First-principles data

According to rigid-ion Morse (force field), GeSiO4 (Cmmm) (-2.4% uniaxial strain along [100]) has a volume of 8.8 Å³/atom.
According to PET-OMat-S (machine-learned potential), a sheet of WSSe (remark: without LO-TO splitting) has a highest zone-center phonon of 410 cm-1.
According to PBEsol, LiAlPBr (R3m) has a density of states within about 0.2 eV of the Fermi level of 0.361 states/eV per atom and a mean Fermi velocity of 2.299 10⁵ m/s.
At the LDA level, Ga$_{3}$Al$_{2}$P$_{5}$ (Cm) (-3% uniaxial strain along [100]) shows a volume of 19.5 Å³/atom.
According to PBEsol, Sc2Ta2Al3GaSi4 (C2) (-3% biaxial strain in the (001) plane) has a density of states within about 0.4 eV of the Fermi level of 0.651 states/eV per atom.
At the PET-OMat-S (machine-learned potential) level, ScYN$_{2}$ (P4/mmm) shows an elastic constant C44 of 135.5 GPa.
At the PBEsol level, wurtzite aluminium antimonide (P6$_{3}$mc) (at 0.5 GPa) shows a volume of 28.8 Å³/atom. Measurements on AlSb (F-43m) at ambient pressure find a volume of 28.86 Å³/atom (diffraction).
According to PET-OMat-S (machine-learned potential), D03 Fe$_{3}$Ga has a lowest optical phonon at the zone centre (negative if imaginary) of 198.2 cm⁻¹.